| Crystal | Space group | Functional | Remark | Atomic volume [Å³ per atom] | experiment |
|---|---|---|---|---|---|
| tungsten | - | SevenNet-l3i5 (machine-learned potential) | - | 16 | volume 15.85 Å³/atom (diffraction) |
| BaSrZr2O6 | Imm2 | MACE-MPA-0 (machine-learned potential) | - | 15 | - |
| Ta3Nb2C5 | No. 71 | PET-MAD-S 1.6 (machine-learned potential) | - | 11 | - |
| Hf3ZrO4S2Te2 | No. 1 | LDA | - | 16 | - |
| AlH3 | R-3c | PBE | - | 9 | AlH3 (Pnnm): volume 9.52 Å³/atom (293 K, diffraction) |
| ZrLi | No. 129 | PET-OMAD-S (machine-learned potential) | - | 21 | - |
| Pb3S2Se | No. 164 | PET-OMat-S (machine-learned potential) | - | 28 | - |
| ZrTaSi4 | No. 22 | PBEsol | - | 15 | - |
| NiHfO3 | No. 148 | r2SCAN | - | 11 | - |
| MgPb4SnSe4S2 | No. 10 | PBE | - | 27 | - |
| rutile-type manganese(II) fluoride | - | PBEsol | not the ground state | 13 | volume 13.10 Å³/atom (diffraction) |
| AlIn2GaAs4 | No. 111 | MS2 | - | 25 | - |
| In | Im-3m | LDA | - | 25 | In (I4/mmm): volume 25.49 Å³/atom (diffraction) |
| Zr4Sc2GaTe2 | No. 38 | r2SCAN | - | 22 | - |
| GeTiO3 | No. 148 | LDA | - | 13 | - |
| Th3Rh3AlGa2 | No. 38 | r2SCAN | - | 20 | - |
| lithium antimonate | No. 148 | r2SCAN | - | 11 | LiSbO3 (Pnna): volume 10.78 Å³/atom (diffraction) |
| α-cristobalite silica | - | PET-OMat-S (machine-learned potential) | - | 15 | volume 14.40 Å³/atom (338 K, diffraction) |
| InGaSe2 | No. 160 | PET-OMAD-S+D3(BJ) (machine-learned potential) | - | 25 | - |
| HfNbTa4Si12 | No. 23 | SevenNet-l3i5 (machine-learned potential) | - | 15 | - |
| HfTaN2 | P-6m2 | PBE | - | 11 | - |
| tantalum(V) nitride | No. 63 | PET-OMat-S (machine-learned potential) | - | 13 | volume 12.82 Å³/atom (diffraction) |
| GeSi3O8 | No. 47 | rigid-ion Morse (force field) | - | 9 | - |
| Hg2TeSe | No. 115 | SevenNet-l3i5 (machine-learned potential) | - | 34 | - |